Formula & Space group & Case & measured & Functional & Remark & Volume [Å³/atom] \\
\hline
zinc-blende MgSe & F-43m & +1.6% biaxial strain in the (001) plane & - & PET-OMat-S+D3(BJ) (machine-learned potential) & - & 26.1 \\
ScNi2P2 & P-3m1 & - & - & GGA-PBEsol & - & 14.0 \\
Ti$_{2}$NbMoSi$_{4}$ & #25 & - & - & GGA-PBEsol & - & 14.9 \\
Ru2NiAl3 & P-3m1 & at 2.5 GPa & - & HSE & - & 12.5 \\
Bi$_{4}$Se$_{4}$IBr$_{2}$Cl & #8 & - & - & LDA & - & 30.6 \\
K$_{3}$AlGa$_{2}$O$_{6}$ & #12 & - & - & HSE & - & 11.8 \\
SnH$_{4}$ & #217 & - & - & rev-vdW-DF2 & - & 16.9 \\
LaYRu2Co2B4 & C222 & -0.75% uniaxial strain along [100] & - & r²SCAN & - & 13.9 \\
SnGe$_{5}$ & #44 & under biaxial strain of +1.5% in the (010) plane & - & HSEsol & - & 24.7 \\
Y$_{2}$Cu$_{3}$Ga & #8 & - & - & GGA-PBEsol & - & 17.7 \\
Mg$_{6}$GeO$_{8}$ & #225 & - & - & r2SCAN+D3(BJ)-ATM & - & 9.7 \\
CdInPS & R3m & - & - & GGA-PBEsol & - & 25.1 \\
LaRhGa & #12 & - & - & r2SCAN+rVV10 & - & 21.1 \\
Pb$_{4}$SnTe$_{5}$ & #166 & - & - & r²SCAN & - & 34.4 \\
CoNi$_{3}$Cu$_{2}$Sn$_{2}$ & #69 & - & - & GGA-PBEsol & - & 12.7 \\
TiNbCu & #129 & - & - & GGA-PBEsol & - & 15.1 \\
CrTiTaC$_{3}$ & #44 & - & - & GGA-PBEsol & doubtful: it relaxed to a cell whose proportions differ from the given one's by over 8% & 9.8 \\
ZnSiPSb & #9 & under biaxial strain of +1.5% in the (001) plane & - & PBEsol+D3(BJ) & - & 22.2 \\
HgZn$_{4}$Se$_{2}$Te$_{3}$ & #160 & uniaxial strain ε = +2.4% along [11-20] & - & GGA-PBEsol & - & 27.1 \\
BaTe & #221 & under biaxial strain of -1.5% in the (001) plane & unstrained BaTe (Fm-3m): volume 42.62 Å³/atom (diffraction) & vdW-DF-cx & - & 36.1 \\
TeO$_{2}$ & #43 & P = 10 GPa & TeO2 (P41212) at ambient pressure: volume 14.70 Å³/atom (diffraction) & HSE & - & 13.3 \\
Li$_{2}$GaBS$_{4}$ & #82 & - & - & GGA-PBEsol & - & 17.1 \\
Zr$_{2}$Nb$_{2}$SnGe & #63 & - & - & r2SCAN+SOC & - & 20.0 \\
Pb$_{2}$SeS & #123 & - & - & GGA-PBEsol & - & 27.2 \\